Simulation summary

Y5Ni10Cu2 in No. 44; DFT (r2SCAN); volume: 15.6 Å³ per atom
Mg3TiNi2 in No. 227; DFT (r2SCAN); volume: 16.1 Å³ per atom
Ti3V2As3 in No. 193; r2SCAN+rVV10; volume: 14.8 Å³ per atom
InZr2N3 in No. 166; DFT (r2SCAN); volume: 14.5 Å³ per atom
Ba2Lu2Se5 in Cmc21; DFT (r2SCAN); volume: 30.0 Å³ per atom
CoTi2S4 in No. 164; DFT (r2SCAN); volume: 17.4 Å³ per atom
Ca2Hf3ZrC4O2 in No. 51; DFT (r2SCAN); volume: 13.0 Å³ per atom
gamma-Ni2SiO4; r2SCAN+U+rVV10; volume: 9.3 Å³ per atom [expt.: volume 9.30 Å³/atom (293 K, diffraction)]
NbTc2Si in No. 86; DFT-PBEsol; volume: 14.7 Å³ per atom
CaAu3Ta9Nb2O30 in No. 146; DFT (r2SCAN); volume: 12.4 Å³ per atom
Cs2CuNbOTe3 in No. 14; DFT (r2SCAN); volume: 37.0 Å³ per atom
RbY3Hf2O9 in P21/m; DFT-PBEsol; volume: 13.9 Å³ per atom
Ga26PbGeAs26 in R3m; r2SCANh; volume: 22.9 Å³ per atom
In5SbAs2P2 in No. 5; r2SCAN+rVV10; volume: 28.2 Å³ per atom
Fr2Si4O9 in P63/m; DFT (r2SCAN); volume: 13.6 Å³ per atom
CsFeGe2O6 in I41/a; r2SCAN+U; volume: 17.9 Å³ per atom